Computed values

According to r²SCAN, Zr2VC3 in I4/mmm, tetragonal has a calculated density of 6.319 g/cm^3, a mean nearest-neighbour distance of 2.160 Å, a unit cell dimension a of 3.237 Å, a lattice constant c of 13.51 Å and an avg. NN distance at the V site (6 neighbors) of 2.235 Å. According to HSE06, SrZn2Ge2 in P-3m1, trigonal has a theoretical Eg of 0.0 eV. Measurements on SrZn2Ge2 (I4/mmm) find a band gap of 0 eV (metallic, no gap). At the PET-OMat-S (machine-learned potential) level, Mg2Cu3S4Te in R3m (-1.5% uniaxial strain along [0001]) shows a lowest Γ-point phonon frequency excluding acoustic modes (imaginary reported as negative) of 18.94 cm-1. According to TM, YIn2GaN4 in P-42m, tetragonal has a me* of 0.14 m_0. According to LDA, CaSr3S4 in P4/mmm, tetragonal has a lowest Γ-point phonon frequency excluding acoustic modes (imaginary reported as negative) of 63.41 cm-1. According to PBEsol, InGaAlAs3 in P3m1, trigonal (+3% uniaxial strain along [0001]) has an E_strained − E_unstrained of 7.629 meV per atom and a σ (uniaxial, tension positive) of 3.266 GPa. According to PET-OMat-S (machine-learned potential), InGa2AlAs4 in Amm2, orthorhombic has a formation energy per atom of -0.3 eV per atom. According to PBEsol, ZnCN2 in R-3m, rhombohedral has a volume of 10 Å³ per atom. In experiments on ZnCN2 (I-42d), the volume is 13.16 Å³/atom (293 K, diffraction).